First-principles data

compound; space group; case; method; remark; result; expt.
Dy3Ag6Sn5; #71; (031) surface; r2SCAN+rVV10; -; surface formation energy 1.09 J/m²; -
CrVO4-type InVO4; -; -; r2SCAN; without LO-TO splitting; top zone-centre optical mode 943 cm-1; highest zone-centre phonon = 918 cm⁻¹ (Raman)
stannite Cu2ZnSiTe4; #121; -; DD-RSH-CAM with spin-orbit coupling; -; theoretical excess of the smallest direct bandgap over the fundamental bandgap at the DD-RSH-CAM level 0.10 eV; -
Ti3Co4Cu; P4/mmm; -; r2SCAN; -; mean atomic volume 12.7 Å3/atom; -
Sc4SeS5; #8; -; r2SCAN; -; "mass density 3.17 g/cm^3; atomization energy per atom 5.41 eV/atom"; -
Na3BS3; #15; -; HSE06; -; theoretical Eg 3.61 eV; -
Ag2CdSiTeSe3; #8; H in an interstitial position (H_{i}); r2SCAN+rVV10, against HSE06's band edges; -; "depth ΔE of the deepest defect level from the closer of Ec and Ev 0.55 eV; donor ionization energy 0.55 eV; acceptor ionization energy ΔEA from the valence band edge 0.66 eV; H⁺ interstitial formation energy at the valence band edge 0.96 eV"; -
Zr2CoCuSn2; #122; -; r2SCAN+rVV10; -; "mass density 7.84 g/cm^3; energy above the convex hull of competing phases -67 meV/atom; atomization energy per atom 5.22 eV/atom"; -